First-principles data

compound  space group  system  method  remark  result  lab value
BeCu2GeS4  I-4  -0.5% biaxial strain in the (001) plane  DFT (PBEsol)  -  median optical transition energy 4.515 eV; strain energy per atom 0.361 meV/atom; average in-plane stress (tensile positive) -0.608 GPa  -
ZrW2TaC4  C2/m  -  MACE-MPA-0 (machine-learned potential)  -  lowest zone-center optical phonon frequency (negative if imaginary) 58.61 cm-1  -
Rh2O3(II)-type Fe2O3  Pbcn  -2.25% biaxial strain in the (100) plane  DFT (r2SCAN)  -  volume per atom 9.8 Å³/atom  unstrained Fe2O3 (R-3c): volume 10.09 Å³/atom (diffraction)
monoclinic N2RuZr  C2/m  -  PET-OMat-S (machine-learned potential)  -  enthalpy of formation -0.79 eV/atom  -
LaMnSbO6  P312  at 6 GPa  DFT (PBEsol)  -  volumetric strain -3.740 %  -
orthorhombic Sc2Se3  Immm  -  DFT (PBEsol)  -  enthalpy of formation -1.20 eV/atom  -
tetragonal Al5MnNi2  I4/mmm  -  DFT (r2SCAN)  -  total magnetic moment per atom 0.33 Bohr magnetons per atom  -
rhombohedral Br6PbPd  R-3m  -  r²SCAN+rVV10  -  enthalpy of formation -0.75 eV/atom  -
Ga5N4Sb  R3m  +1% biaxial strain in the (0001) plane  GFN1-xTB (tight binding)  -  volume per atom 15.1 Å³/atom  -
Ti3NbCu2  P4/mmm  +1.2% biaxial strain in the (100) plane  vdW-DF-C09  -  density of states N(E) averaged over approximately E_F ± 0.2 eV 1.448 states/eV per atom  -
orthorhombic Ag2CoCuSn2  Immm  -  DFT (PBEsol)  not the ground state  total magnetic moment per atom 0.13 Bohr magnetons per atom  -
hexagonal AuGeTm  P63mc  -  HISS  -  density of states N(E) averaged over approximately E_F ± 0.2 eV 0.104 states/eV per atom; DOS spin polarization near E_F 7.38 %; maximum local spin moment 1.996 Bohr magnetons  -
trigonal Mg3SeTe5Zn3  P3m1  -  PET-MAD-S 1.6 (machine-learned potential)  -  K_0 41 GPa  -
triclinic Cl3CuFeI  P1  -  SevenNet-l3i5 (machine-learned potential)  not the ground state  modulus of rigidity (Hill average) 3.90 GPa; E_Hill 9.86 GPa; ν_VRH 0.265; longitudinal wave velocity of the polycrystalline aggregate 1.991 km/s; shear sound speed (polycrystalline) 1.125 km/s; Debye characteristic temperature from elastic data 117.7 K  -
triclinic C4H10Br2AuN10  P-1  -  rVV10  -  volume per atom 11.6 Å³/atom  -
Ta3W2Mo  Cmmm  -  DFT (PBEsol)  -  theoretical VBM–CBM gap 0.00 eV  -
HgN3  P21/c  at 1 GPa  rev-vdW-DF2  -  theoretical minimum direct band gap 2.272 eV  -
tetragonal MgP2Pb  I-42d  -  PET-OMat-S (machine-learned potential)  -  volume per atom 27.2 Å³/atom  -
monoclinic SSe3Sn2  C2/m  C2/m configuration, 46% heteroatomic pairs  rVV10  -  theoretical VBM–CBM gap 0.93 eV  -
monoclinic F6In2V  C2/m  FM spin arrangement  hybrid DFT (HSE06)  -  total magnetic moment per atom 0.11 Bohr magnetons per atom  -
trigonal Cd3S6Te2Zn5  P3m1  under biaxial strain of +1.6% in the (0001) plane  hybrid DFT (HSE06)  -  theoretical VBM–CBM gap 1.23 eV  -
orthorhombic As2Ga3N  Imm2  -  WC  -  density of states N(E) averaged over approximately E_F ± 0.2 eV 0.037 states/eV per atom  -
HfPd6Al  Amm2  -  DFT (LDA)  -  density of states N(E) averaged over approximately E_F ± 0.4 eV 0.481 states/eV per atom  -
tetragonal LuOSbZn  P4/nmm  -  MACE-MPA-0 (machine-learned potential)  doubtful: it relaxed to a cell whose proportions differ from the given one's by over 8%; without LO-TO splitting  highest phonon wavenumber at q = 0 (without LO–TO splitting) 451 cm-1  -
monoclinic C18H10I2N2O4  P21/c  -  rVV10  -  volume per atom 11.2 Å³/atom  volume 12.44 Å³/atom (293 K, diffraction)
rhombohedral C5Si4Sn  R3m  -  GFN1-xTB (tight binding)  -  orientationally averaged effective hole mass (harmonic average) 1.156 m_e; modulus of rigidity (Hill average) 121.5 GPa; E_Hill 303.2 GPa; elastic modulus C11 396.7 GPa; elastic modulus C12 128.3 GPa  -
tetragonal BaHLiO  P4/nmm  -  DFT (r2SCAN)  -  unit cell dimension a 3.894 Å; unit-cell edge length c 7.663 Å; crystallographic density D_x 4.610 g/cm3; avg. NN distance r_NN 2.114 Å  -
trigonal Hf3N4Y2  P-3m1  -  PET-OMat-S (machine-learned potential)  -  enthalpy of formation -1.65 eV/atom  -
monoclinic Ag3OPTe3  Cm  -  hybrid DFT (HSE06)  -  Te-site bond distance averaged over the first neighbor shell 2.650 Å  -
O3-CoNaO2  -  +1% [1-100] uniaxial strain, lateral dimensions fixed  DFT (PBEsol)  doubtful  static k value 11.2  -
hexagonal As2CoZr2  P63/mmc  -  optB88-vdW+SOC  -  theoretical VBM–CBM gap 0.00 eV  -
orthorhombic NaO2Tb  Imma  -  hybrid DFT (HSE06)  -  maximum local spin moment 5.889 Bohr magnetons  -